Simulation summary

| Crystal | Space group | Case | Theory | Remark | Result | expt. |
|---|---|---|---|---|---|---|
| GaBP2 | P3m1 | +1% biaxial strain in the (0001) plane | PET-OMat-S (machine-learned potential) | - | mean atomic volume 16.3 Å³/atom | - |
| trigonal Cs2AgGaCl6 | No. 164 | - | SCAN | - | calculated band gap 2.66 eV | - |
| hexagonal Co5Pt2SiGe3 | No. 187 | at p = 6 GPa | PBE | - | magnetic moment 0.32 Bohr magnetons per atom | - |
| Hf2TiSnS8 | - | sheet | PBEsol | - | lattice constant a 3.555 Å; b-axis length 12.36 Å; mean NN distance 2.475 Å; thickness between the outermost atoms 3.274 Å | - |
| trigonal TiSn2SiO8 | No. 156 | - | PBEsol | - | formation energy from the elements -2.07 eV per atom | - |
| Ge | P63/mmc | - | WC | - | mean atomic volume 18.9 Å³/atom | Ge (Fd-3m): volume 22.63 Å³/atom (298 K, diffraction) |
| monoclinic TaNbO5 | No. 10 | - | HSE06@PBE | doubtful: the cells may differ in a second way, such as a distortion that only some of them made, so their differences needn't come from the stated change | calculated band gap 3.77 eV | - |
| tetragonal ordered Sr0.5Ca0.5RuO3 | No. 121 | (001) biaxial strain, ε = +2% | PBEsol | - | lattice strain perpendicular to the (001) planes -3.298 % | - |
| L12 Fe3Pt | - | at p = 3 GPa | PBEsol | - | average DOS within approximately ±0.2 eV of the Fermi level 1.036 states/eV per atom; mean Fermi speed 3.015 10⁵ m/s; spin polarization near EF -64.94 %; maximum site-projected spin moment 2.763 μ_B | Fe3Pt (Cu3Au type, Pm-3m) at ambient pressure: ordered moment 2.7 μB (for Fe, 4.2 K, atomically ordered) |
| trigonal ordered Zr0.5Ti0.5S1.5Se0.5 | No. 156 | - | rev-vdW-DF2 | - | average DOS within approximately ±0.2 eV of the Fermi level 0.197 states/eV per atom | - |
| PdCl2 | C2/m | - | vdW-DF2 | doubtful: it relaxed to a cell whose proportions differ from the given one's by over 8% | lowest optical phonon frequency at Γ (imaginary shown as negative) 54.95 cm⁻¹ | - |
| orthorhombic Ag6ZnSn | No. 25 | - | PET-OMAD-S (machine-learned potential) | - | bulk modulus 98 GPa | - |
| CoNiAl2 | Pmm2 | +1% uniaxial strain along [001] | PBE | - | mean atomic volume 12.5 Å³/atom | - |
| monoclinic ordered Zr0.25Ti0.75Si0.5Ge0.5 | No. 6 | - | PET-OMAD-S (machine-learned potential) | - | formation energy from the elements -0.80 eV per atom | - |
| CdMnSSe | Cm | - | PBEsol | - | maximum site-projected spin moment 4.096 μ_B | - |
| hexagonal NiSb | No. 194 | keeping the PdSb lattice | PBE | - | average DOS within approximately ±0.2 eV of the Fermi level 0.697 states/eV per atom; mean Fermi speed 5.309 10⁵ m/s; maximum site-projected spin moment 0.000 μ_B | - |
| monoclinic Pb2ZrSnSe6 | No. 8 | - | mBJ | - | hole effective mass (harmonic mean over directions) 1.229 m₀ | - |
| cubic Mg3P2 | No. 224 | - | r²SCAN | - | mean atomic volume 21.4 Å³/atom | volume 20.75 Å³/atom (diffraction) |
| orthorhombic ordered Zr0.5Ti0.5Ge | No. 51 | strained +4.5% in shear between [010] and [001] | PET-OMat-S (machine-learned potential) | - | elastic strain energy 1.731 meV/atom; shearing stress 0.704 GPa | - |
| LuNbO4 | P-4m2 | at 16 GPa | mBJ | doubtful | electron effective mass m* 0.86 m₀ | - |
| Pb2ZrTiO6 | Amm2 | -2% uniaxial strain along [010] | PBE | - | calculated minimum direct band gap 2.314 eV | - |
| wurtzite GaN | - | (0001) biaxial strain, ε = +4.5% | PBE | - | lowest optical phonon frequency at Γ (imaginary shown as negative) 137.5 cm⁻¹ | - |
| trigonal ordered Sn0.25Ge0.75 | No. 164 | (0001) biaxial strain, ε = -0.8% | LDA | without LO-TO splitting | top zone-centre optical mode 281 cm⁻¹ | - |
| monoclinic Nb2TiWO8 | No. 8 | uniaxial [001] strain of -0.75% | PBE | - | calculated band gap 0.00 eV | - |